{"formula": "cubic CoS", "sg": "F-43m", "xc": "PBEsol", "volume [A^3/atom]": 15, "lab value": "CoS (P63/mmc): volume 12.66 Å³/atom (diffraction)"}